Benchmark for Pb6(Te2O6)(TeO3)2Br4 (C2/m)

### Volume
| source | value | notes |
|---|---|---|
| experiment | 19.83 Å³/atom | 296 K, diffraction |
| r2SCAN+rVV10 | 19.53 Å³/atom | calculated |
| DFT (r2SCAN) | 20.12 Å³/atom | calculated |